Y2TeO6 [I-42m]
functional: HSE
volume per atom: 14.2 Å^3/atom
measured: Y2TeO6 (P212121): volume = 13.08 Å³/atom (293 K, diffraction)

NbSn2S2Se4 [P3m1]
functional: rev-vdW-DF2
DOS within ~0.2 eV of E_F: 0.484 states/eV per atom

Mn2Ag5Ga [P2/m]
functional: PBEsol+DMFT
maximum long-time d-shell magnetic moment in the paramagnetic phase: 3.724 μB
largest instantaneous d-shell moment m_inst: 3.811 μB

CoCl3 [R-3]
functional: r2SCAN+rVV10
strong optical absorption onset E_onset at 10 μm⁻¹: 1.901 eV
reflectivity R(λ = 589 nm): 28.47 %
refractive index n (λ = 589 nm): 3.068
optical constant k at λ = 589 nm: 0.780
refractive index n (λ = 193 nm): 1.250
optical constant k at λ = 193 nm: 1.256

W2Mo [Cmcm], +1.6% biaxial strain in the (001) plane
functional: r²SCAN
distance from Mo to its farthest first-shell neighbor: 2.786 Å
strain perpendicular to the (001) plane: -1.350 %

IrRh6Cd [P4/mmm]
functional: PET-OMAD-S (machine-learned potential)
C44: 142.3 GPa
ν_VRH: 0.281
aggregate compressional wave velocity V_P: 5.641 km/s
transverse wave speed c_T in a polycrystalline solid: 3.112 km/s
Debye characteristic temperature from elastic data: 427.2 K

Y4GeBiSe2 [Imma], Imma order with 62% unlike pairs
functional: r²SCAN
ΔH_f: -1.60 eV atom⁻¹

ZnTl3AsSe4 [P1], -0.5% biaxial strain in the (001) plane
functional: GGA-PBEsol
strain energy: 0.258 meV atom⁻¹
average of the two in-plane principal stresses (tension taken as positive): -0.261 GPa